Calculated properties

HSE06 predicts that Li2Sn2BrCl5 (P1, No. 1) has an average volume per atom of 27.2 Å³/atom.

AM05 gives LaInGa (P3m1, No. 156) an average volume per atom of 25.7 Å³/atom.

PBEsol predicts that La2MgZnN (P4/mmm, No. 123) (pressurized to 1.5 GPa) has an average volume per atom of 21.5 Å³/atom.

rVV10 gives W3MoS3Se5 (P3m1) (at 4.5 GPa) an average volume per atom of 18.9 Å³/atom.

LDA gives GaAl5N6 (P31m, No. 157) an average volume per atom of 10.4 Å³/atom.

r²SCAN predicts that ordered SnS0.4Te0.6 (Cm, No. 8) has an average volume per atom of 30.0 Å³/atom.

BLYP gives HgZn3Se2Te2 (P3m1, No. 156) (uniaxial [11-20] strain of -1.5%) an average volume per atom of 30.1 Å³/atom.

PET-OMAD-S (machine-learned potential) predicts that Mg3RhCu2 (P4/mmm) has an average volume per atom of 14.9 Å³/atom.

HSE06 predicts that KRbLaYTe3S (Pm, No. 6) has an average volume per atom of 36.2 Å³/atom.

CHGNet 0.3.0 (machine-learned potential) predicts that rocksalt LaO (-1.5% (001) biaxial strain) has an average volume per atom of 17.1 Å³/atom.

HSE06 gives LaAuGa2 (R-3m, No. 166) an average volume per atom of 22.3 Å³/atom.

HSE06 gives AlNbPt2 (P4/mmm, No. 123) an average volume per atom of 15.1 Å³/atom.

HISS predicts that Hf2WAg (P4/mmm, No. 123) has an average volume per atom of 19.3 Å³/atom.

HSEsol gives SrPtCuZn (R3m, No. 160) (uniaxial [1-100] strain of +2.4%) an average volume per atom of 21.3 Å³/atom.

MACE-MPA-0 (machine-learned potential) gives Ca2ZrSnN4 (P2/m, No. 10) (pressurized to 4 GPa) an average volume per atom of 13.1 Å³/atom.

TM gives NbNiGe (F-43m, No. 216) an average volume per atom of 15.4 Å³/atom.

In experiments on unstrained Cu (Fm-3m), the volume is 11.81 Å³/atom (diffraction). PET-OMAD-S (machine-learned potential) gives Cu (Fm-3m) (-2% uniaxial strain along [001]) an average volume per atom of 11.3 Å³/atom.

HSE06 gives B2NP (R3m, No. 160) an average volume per atom of 8.6 Å³/atom.

MACE-MPA-0 (machine-learned potential) predicts that LaLuSe3 (Pnma) has an average volume per atom of 27.6 Å³/atom.

HSE06 gives B2PSb (P-4m2, No. 115) an average volume per atom of 14.5 Å³/atom.

rVV10 predicts that CaRu2GeAs (I4mm, No. 107) (-0.5% (100) biaxial strain) has an average volume per atom of 18.7 Å³/atom.

HSE06 predicts that Mn2GaSi (Cmmm, No. 65) (remark: doubtful) has an average volume per atom of 15.5 Å³/atom.

PBEsol predicts that Ca3Ga2As4 (C2/c, No. 15) has an average volume per atom of 23.7 Å³/atom.

r²SCAN gives In3GaAlAs5 (R3m, No. 160) an average volume per atom of 26.2 Å³/atom.

r2SCAN+rVV10 gives Hf2TaSe2Te4 (P3m1, No. 156) an average volume per atom of 27.6 Å³/atom.

When Zn2TiO4 (P4322) is measured, the volume is 10.81 Å³/atom (diffraction). HSE06 predicts that Zn2TiO4 (Imma) has an average volume per atom of 10.8 Å³/atom.

rev-vdW-DF2 predicts that ZrTiZnGa (I-4m2, No. 119) has an average volume per atom of 17.0 Å³/atom.

Measurements on SiO2 (P3221) find a volume of 12.55 Å³/atom (diffraction). r²SCAN gives β-cristobalite SiO2 (I-42d, No. 122) an average volume per atom of 15.0 Å³/atom.

r²SCAN predicts that Sc4SSe5 (C2/m) has an average volume per atom of 23.8 Å³/atom.

PET-OMat-S+D3(BJ) (machine-learned potential) predicts that IrPS (Pmn21, No. 31) has an average volume per atom of 15.4 Å³/atom.

r2SCAN-L predicts that Ag3Si (P63/mmc, No. 194) has an average volume per atom of 17.1 Å³/atom.

N12 gives Ni2ZnGe (P4/mmm, No. 123) an average volume per atom of 11.8 Å³/atom.